First-principles data

Within r²SCAN+D3(BJ), KLi2F3 (100) (space group I4/mmm) (7.5 Å slab) is found to have a valence band maximum below the vacuum level of 7.56 eV.
Within r²SCAN+rVV10, In substituting for Hg (site 1 of 2) in Hg2ZnTe3 (space group P3m1) (1 in 8) is found to have a substitution energy E_sub of 0.06 eV.
Within DFT (PBEsol), VCr2Mn (100) (space group I4/mmm) (10.0 Å slab) is found to have an electron work function of 4.88 eV.
A neutral Ti vacancy (site 3 of 3) in Ti4Ni2P3 (space group Amm2) (36-atom cell) was studied in DFT-LDA, where its D(E) averaged from about 0.4 eV below to about 0.4 eV above EF equals 0.655 states/eV per atom.
Within HSE06 hybrid DFT, Mg5La4Y (space group P4/mmm) is found to have a theoretical band gap Eg of 0.00 eV.
The (100) surface of SrPtAuAl5 (space group Imm2) (10.3 Å film) was studied in vdW-DF2, where its theoretical band gap Eg equals 0.00 eV.
EuCuOSe (100) (space group P4/nmm) (3.9 Å slab) was studied in PBEsol+SOC, where its D(E) averaged from about 0.2 eV below to about 0.2 eV above EF equals 1.210 states/eV per atom, its max. atomic spin moment ms equals 6.179 Bohr magnetons and its magnitude of the largest atomic orbital magnetic moment equals 1.135 Bohr magnetons.
SrMg2Rh2 (space group P4/mbm) was studied in PET-MAD-S 1.6 (machine-learned potential), where its B0 equals 72 GPa.
A neutral interstitial neon atom in Cs2V5O13 (space group I4mm) (40 atoms per supercell) was studied in r2SCAN meta-GGA, where its total spin magnetic moment of the cell equals 2 Bohr magnetons and its max. atomic spin moment ms equals 0.604 Bohr magnetons.
Ta2MoSi2 (100) (space group P4/mbm) (9.8 Å slab) was studied in HSE06 hybrid DFT (remark: doubtful: it includes the strain energy of another functional's geometry), where its specific surface energy equals 2.60 J m⁻².
LuAgTe2 (space group P-421m) was studied in AM05 (remark: doubtful: it includes the strain energy of another functional's geometry), where its formation energy from the elements equals -0.80 eV per atom.
Ag2In (100) (space group Pnma) (11.9 Å slab) was studied in r2SCAN meta-GGA, where its electron work function equals 4.30 eV.
VNiGa (space group P63/mmc) was studied in r2SCAN meta-GGA, where its lattice parameter along the a axis equals 4.120 Å and its unit cell dimension c equals 5.102 Å.
Within DFT (PBEsol), a neutral aluminum self-interstitial in Mg3Ag12Al (space group P4/mmm) (32 atoms per supercell) (remark: doubtful) is found to have a D(E) averaged from about 0.4 eV below to about 0.4 eV above EF of 0.311 states/eV per atom.
Sc4InGaON5 (space group P1) (close dopant pair) was studied in DFT-LDA (remark: doubtful: it includes the strain energy of another functional's geometry), where its E_int of the pair (< 0 for attraction) equals 0.441 eV.
Within HSE03, AgIn8 (100) (space group I4/mmm) (9.8 Å slab) is found to have a D(E) averaged from about 0.2 eV below to about 0.2 eV above EF of 0.338 states/eV per atom.
Sr2CdAs2 (space group Cmc21) was studied in r2SCAN meta-GGA, where its volume per atom equals 29.0 Å³ per atom. Experiment gives it a volume of 28.52 Å³/atom (150 K, diffraction).
Ba substituting for Ca in CaTaAs2 (space group R-3m) (1 in 7) was studied in HSE06 hybrid DFT, where its substitution energy E_sub equals 0.57 eV.
A neutral vacant iodine site (2-fold site) in RbYIn2I6 (space group R3) (30 atoms per supercell) was studied in r²SCANh, where its theoretical largest energy gap near the Fermi level equals 1.730 eV, its theoretical E_LUMO − E_HOMO equals 1.163 eV, its total spin magnetic moment of the cell equals 1 Bohr magnetons and its max. atomic spin moment ms equals 0.134 Bohr magnetons.
Within DFT (PBEsol), CaCu2Al (space group P63/mmc) (remark: doubtful) is found to have a D(E) averaged from about 0.4 eV below to about 0.4 eV above EF of 0.464 states/eV per atom.
A two-dimensional crystal of InSb3S2Te4 (space group P1) (2 ML) was studied in rVV10, where its harmonic mean of the directional hole effective masses equals 0.247 mₑ.
Within DFT (PBEsol), a substitutional nitrogen impurity at the arsenic site in ordered In0.75Al0.25P0.5As0.5 (space group Amm2) (1-in-8 replacement) is found to have a substitution energy E_sub of 0.68 eV.
A substitutional germanium impurity at the indium site in HfCoPtIn (space group R3m) (1-in-8 replacement) was studied in r2SCAN meta-GGA, where its substitution energy E_sub equals 0.44 eV.
Within DFT (PBEsol), a substitutional zinc impurity at the gallium site (site 1 of 4) in Ga4Al3As6Sb (space group R3m) (1-in-12 replacement) (remark: doubtful: it relaxed to a cell whose proportions differ from the given one's by over 8%) is found to have a theoretical largest energy gap near the Fermi level of 0.307 eV and a theoretical E_LUMO − E_HOMO of 0.000 eV.
Al3InO6 (space group C2/m) was studied in DFT (PBEsol), where its harmonic mean of the directional hole effective masses equals 1.817 mₑ, its arithmetic mean of the Voigt and Reuss shear moduli equals 73.54 GPa, its Hill-averaged Young's modulus equals 193.6 GPa, its highest Γ-point phonon frequency of the simulation cell equals 884.7 1/cm, its Voigt-Reuss-Hill Poisson ratio ν_VRH equals 0.316 and its longitudinal sound velocity vl (polycrystalline) equals 7.467 km/s.
Within N12, a substitutional tellurium impurity at the iodine site (site 2 of 5) in Y6NiI10 (space group P-1) (10% Te-doped) is found to have a total spin magnetic moment of the cell of 1 Bohr magnetons and a max. atomic spin moment ms of 0.126 Bohr magnetons.
Within GAM, a neutral vacant oxygen site (next to 2 H) in CaH4SeO6 (space group C2/c) (24 atoms per supercell) is found to have a theoretical largest energy gap near the Fermi level of 4.207 eV and a theoretical E_LUMO − E_HOMO of 4.207 eV.
Within MACE-MPA-0 (machine-learned potential), a substitutional nickel impurity at the tantalum site in θ-TaN (space group P-6m2) (1-in-18 replacement) is found to have a substitution energy E_sub of 2.70 eV.
Within r2SCAN meta-GGA, SrIrNi (space group Imma) is found to have a D(E) averaged from about 0.4 eV below to about 0.4 eV above EF of 0.712 states/eV per atom.
Within HISS, ordered Sr1.5Ca0.5YO3 (space group Cm) is found to have a D(E) averaged from about 0.4 eV below to about 0.4 eV above EF of 0.186 states/eV per atom and a mixing enthalpy with respect to P-3m1 Ca2YO3 and P-3m1 Sr2YO3 of 10.49 meV atom⁻¹.
MnFeCu2Te4 (space group P-42m) was studied in WC (remark: not the ground state; doubtful: the cell and its end members may not have kept one structure), where its mixing enthalpy with respect to P-43m MnCu3Te4 and P-43m MnFe3Te4 equals -16.95 meV atom⁻¹.
ordered Cu2Zn0.5Cd0.5GeSSe3 (space group Cm) was studied in r2SCAN meta-GGA, where its theoretical band gap Eg equals 0.24 eV.